Calculated properties

With r2SCAN+U, we obtain for Sr6Ni2ReO12 (P1) (remark: the magnetic order is undecided) a net magnetization of 0.05 μ_B/atom.
With r2SCAN meta-GGA, we obtain for Cs3Mn4F12 (P4/mmm) an atomic volume of 15.8 Å³/atom.
Calculations on KVMoF6 (Cm) (transition: Curie) with r2SCAN+U fit to orders, Monte Carlo yield a Curie temperature from energy mapping of 176 K.
Calculations on Ga2ZrS4 (P3m1) with HSE06 hybrid DFT yield a calculated VBM–CBM gap of 1.13 eV.
In experiments on AlAs (F-43m), the cohesive energy is 178.1 kcal/mol (atomization energy per formula unit). In experiments on AlAs (cubic, F-43m), the density is 3.76 g/cm³ (300 K). Calculations on WZ aluminium arsenide with r2SCAN+rVV10 yield a ρ_calc of 3.72 g/cm^3, a signed distance to the hull of all other phases (positive above) of 6 meV per atom and an energy of cohesion of 4.00 eV per atom.
With r2SCAN meta-GGA, we obtain for UOs2B2 (I4/mmm) a bulk modulus B of 108 GPa.
Calculations on Bi3O4I (P4/mmm) with r2SCAN+D4 yield a ρ_calc of 8.91 g/cm^3 and a signed distance to the hull of all other phases (positive above) of 11 meV per atom.
With r2SCAN meta-GGA, we obtain for HfIrAl (Pnma) a ρ_calc of 12.93 g/cm^3, a signed distance to the hull of all other phases (positive above) of -62 meV per atom, an energy of cohesion of 6.71 eV per atom and a density of states at the Fermi level of 0.43 per eV per atom.
Calculations on MnCo2P (I-4) with r2SCAN meta-GGA yield a formation energy from the elements of -0.38 eV per atom.
With DFT (PBE), we obtain for Ca2YAs2 (P-3m1) an atomic volume of 31.5 Å³/atom.
With r2SCAN meta-GGA, we obtain for NaTlF2 (P4/mmm) a ρ_calc of 6.17 g/cm^3, a signed distance to the hull of all other phases (positive above) of 140 meV per atom and an energy of cohesion of 3.51 eV per atom.
Calculations on Na5AgBi2 (I-42d) with r2SCAN+rVV10 yield a ρ_calc of 5.26 g/cm^3, a signed distance to the hull of all other phases (positive above) of 40 meV per atom, an energy of cohesion of 2.12 eV per atom and a density of states at the Fermi level of 0.00 per eV per atom.
When NdRu2Si2 (I4/mmm) is measured, the volume is 17.00 Å³/atom (diffraction). With DFT (PBE), we obtain for NdRu2Si2 (I4/mmm) an atomic volume of 17.5 Å³/atom.
Measurements on AgF2 (orthorhombic, Pbca) find an ordered moment of 0.66 μB (for Ag, 4.2 K). Calculations on AgF2 (argentic fluoride) (Cmce) with r2SCAN meta-GGA yield a maximum local moment m_max of 0.46 μB.
With r2SCAN meta-GGA, we obtain for LiAlTe2 (lithium aluminum ditelluride) (P41212) a formation energy from the elements of -0.81 eV per atom.
Calculations on Sm2Sb2AsTe (P4mm) with r2SCAN meta-GGA (remark: 4f moments left out) yield a net magnetization of 0.00 μ_B/atom.
Calculations on LiCu3HfS4 (P-43m) with HSE06 hybrid DFT yield a calculated minimum direct energy gap of 3.26 eV.
With PBE force theorem, we obtain for Ni2PdO3 (P-3m1) (transition: Néel) a Weiss constant θ from force-theorem J_ij of -451 K, a spin-wave bandwidth (magnetic force theorem) of 453 meV and a force-theorem magnon velocity of 125.6 km/s.
Experiment gives HgSe (F-43m) a band gap of 0.0 eV (zero-gap material). Calculations on HgSe (mercury(II) selenide) (Pnma) with HSE06 hybrid DFT yield a calculated VBM–CBM gap of 1.60 eV.
With r2SCAN meta-GGA, we obtain for KPO3 (potassium metaphosphate) (R3m) a net magnetization of 0.00 μ_B/atom.
Calculations on FeSeO4 (ferrous selenate) (Cmcm) with r2SCAN+U yield an atomic volume of 12.6 Å³/atom.
Calculations on Cu2ZrBr6 (P-3) with optB86b-vdW yield a formation energy from the elements of -0.87 eV per atom.
Calculations on Na3PdH5 (P4/mbm) with r2SCAN meta-GGA yield a calculated VBM–CBM gap of 2.77 eV.
With DD-r2SCANH with spin-orbit coupling, we obtain for CsRbZrF6 (F-43m) an E_g^dir − E_g (DD-r2SCANH) of 0.00 eV.
Calculations on Mn2Co3Ga (P-3m1) with r2SCAN meta-GGA yield a calculated VBM–CBM gap of 0.00 eV.
Calculations on La3Pd3GaP2 (P63/mmc) with r2SCAN meta-GGA yield a ρ_calc of 7.30 g/cm^3, an energy of cohesion of 4.97 eV per atom and a density of states at the Fermi level of 0.39 per eV per atom.
With r2SCAN+U, we obtain for K2CaMnCl6 (R-3) a formation energy from the elements of -2.20 eV per atom.
Measurements on Zn3In2S6 (P3m1) find a band gap of 2.8 eV (optical absorption). With HSE06 hybrid DFT, we obtain for Zn3In2S6 (P3m1) a calculated minimum direct energy gap of 0.74 eV.
Calculations on LiVH3 (R-3c) with r2SCAN meta-GGA yield a maximum local moment m_max of 1.72 μB, a J_s of 0.00 T and an energy of the lowest non-ferromagnetic order relative to the ferromagnetic state of -251 meV per magnetic atom.
With r2SCAN meta-GGA, we obtain for LuHf3Rh2 (Fmm2) (remark: the magnetic order is undecided) a net magnetization of 0.12 μ_B/atom.
With r2SCAN+U, we obtain for Cs2CoAl2O5 (R-3m) a ρ_calc of 3.35 g/cm^3 and a signed distance to the hull of all other phases (positive above) of 168 meV per atom.
Calculations on GdIr2Ge2 (I4/mmm) with r2SCAN meta-GGA yield a ρ_calc of 12.89 g/cm^3, a signed distance to the hull of all other phases (positive above) of -19 meV per atom, an energy of cohesion of 6.03 eV per atom and a density of states at the Fermi level of 0.34 per eV per atom.